crystal	space group	case	theory	computed bandgap energy [eV]	measured
ordered Al0.25Ga0.75O	C2, No. 5	-	HSE	3.4	-
Pd1 Pt5	P4/mmm, No. 123	-	DFT-LDA	0.0	-
ilmenite-type MnNiO3	-	-	MS1	1.9	MnNiO3 (rhombohedral, R-3): band gap 2.2 eV (nanostructure, UV-visible absorption)
B20 CoSi	P213	-2.4% uniaxial strain along [110]	HSE12s	0.0	-
zinc-blende InP	-	+2% biaxial strain in the (110) plane	GGA-PBEsol	0.3	unstrained InP (sphalerite, F-43m): band gap 1.35 eV (at Γ)
half-Heusler LiMgP	F-43m, No. 216	-	HSE	2.2	band gap 2.43 eV (optical)
ordered In1.5Ga0.5NSb	Cm, No. 8	-	HSE	0.0	-
Al3 Ca3 Sn2 Zn1	P-62m, No. 189	-	DFT-LDA	0.0	-
Al4 Ge1 O10 Ti1	Amm2, No. 38	on the lattice of Al4HfTiO10	DFT-LDA	3.3	-
F1 I1 O2	Cc, No. 9	-	QSGW	5.0	-
Nb2 Pt1 S8 Ti1	P3m1, No. 156	-	DFT-LDA	0.0	-
Bi1 F6 Hg1 Li1	P3, No. 143	+1% uniaxial strain along [0001], other dimensions held	HSE	4.7	-
F2 La2 Se1 Te1	Amm2, No. 38	-	DSH	1.7	-
Ag2 Cd1 Cl6 Sn1	R3, No. 146	-	GW (G₀W₀@r2SCAN)	4.3	-
ordered Mg0.5Zn0.5O	R3m, No. 160	-1% biaxial strain in the (0001) plane	HSE06@PBE	3.5	Mg0.5Zn0.5O (alloy): band gap 4.5 eV (film)
ordered Cs0.5Rb1.5S	P-4m2, No. 115	-	HSE	2.8	-
Bi1 In1 S2	C2/m, No. 12	at 8 GPa	optB88-vdW	0.0	-
ordered Ba0.25Ca0.75S	Cmmm, No. 65	+1.5% shear strain between [001] and [100]	HSE	3.2	-
Te1 Y1 Zr1	P4/nmm, No. 129	-	HISS	0.0	-
2H-NbSe2	-	+4.5% biaxial strain in the (0001) plane, other dimensions held	rVV10	0.0	unstrained NbSe2 (P63/mmc): band gap 0 eV (a metal, no gap)
Ba4N2HBr	R-3m	+1.5% biaxial strain in the (0001) plane	r2SCANh+SOC	1.9	-
TaMo	Fd-3m	-	HSE03	0.0	-
2H-ScCuO2	P63/mmc	+3.38% shear strain between [0001] and [11-20]	HSE	3.7	unstrained ScCuO2 (3-layer polytype, R-3m): optical gap 3.88 eV (powder, UV-vis absorption spectra)
Y3OsZn2	P4/mmm	-	HSE	0.0	-
Ag5 Sr1	F-43m, No. 216	-	vdW-DF-cx	0.0	-
Au2 In3 Sn1	R3m, No. 160	-	HSE	0.0	-
PdTe2	Pa-3	-	HSE	0.0	PdTe2 (C6, P-3m1): band gap 0 eV (a metal, no gap)
Ir1 Ta3	Pm-3n, No. 223	-	WC	0.0	band gap 0 eV (A15, a metal, no gap)
CdTi2C	Cm	-	HSE	0.0	-
Ti	P6/mmm	-	AM05	0.0	Ti (P63/mmc): band gap 0 eV (a metal, no gap)
ordered Ga0.75Al0.25As0.75Sb0.25	Amm2, No. 38	-	HSE	1.0	-
At1 Bi1 S1	P2_1/m, No. 11	+4.5% uniaxial strain along [100]	BEEF-vdW	1.5	-